Calculated properties

compound; symmetry; case; experimental value; method; calculated Eg [eV]
CuCdAlS3 (copper cadmium aluminum sulfide); Cm; under biaxial strain of -2% in the (001) plane; -; PBEsol; 0.73
AlB3N4; P-43m; +3% [111] uniaxial strain; -; HSE06; 4.93
indium phosphate; I-4; -; InPO4 (orthorhombic, Cmcm): band gap 4.5 eV; HSE06; 5.28
L12 TaRh3; -; +2.25% [110]/[001] shear strain; -; WC; 0.00
HgSb2Se2Cl2; C2/m; under biaxial strain of +1.6% in the (001) plane; -; HSE06; 1.31
In6SbPTe4; C2/m; -; -; PBEsol; 0.00
GeSc2STe3; R3m; under biaxial strain of -0.5% in the (0001) plane; -; rev-vdW-DF2; 0.00
B3As2Sb; I-4m2; under biaxial strain of -1% in the (001) plane; -; GW (G₀W₀@PBEsol); 1.22
MgCd2Be2Te5 (magnesium cadmium beryllium telluride); I-4m2; +1.12% [001]/[110] shear strain; -; r2SCAN0; 3.40
Ni2Cu2Ge (nickel copper germanide); P-3m1; -; -; LDA; 0.00
Mg-Y-Au-Cd compound MgYAu2Cd2; P-3m1; under biaxial strain of +1% in the (0001) plane; -; r2SCAN; 0.00
Cu2Ga2Se3S; C2; at 1 GPa; CuGaS0.5Se1.5 (alloy, I-42d) at ambient pressure: band gap 1.87 eV (experimental value quoted from Samanta); r2SCAN; 0.80
SrAgAsO4; Cmcm; -; -; HSE06; 3.12
Ruddlesden-Popper barium orthostannate; -; +3% [100] uniaxial strain; -; evGW0@r2SCAN; 4.68
Zn2SnSiAs3P; P1; -; -; HSE06; 1.61
K2PtS2 (potassium platinum sulfide); Immm; under biaxial strain of +1% in the (010) plane; -; WC; 1.08
Sc2S2Se; Immm; -; -; PBEsol; 1.01
TiMoS3Se; Cm; -; -; HSE06; 0.00
HfRu2B2; I4/mmm; at 4 GPa; -; HSE06; 0.00
Mg-Zr-Ru compound MgZrRu4; F-43m; -; -; HSE06; 0.00
Ga3AlSbP2N; Pmm2; -; -; r2SCAN; 0.00
HgP2; P-3m1; -; -; SOGGA; 0.00
Sc2InAlN4; Cmmm; -2% biaxial strain in the (100) plane; -; HSE06; 1.92
ordered Ga0.25Al0.75N; P3m1; -0.75% [0001] uniaxial strain; Ga0.25Al0.75N (alloy, wurtzite, P63mc): band gap 5.25 eV (film, 300 K, deep-UV photoluminescence); HSE06; 4.80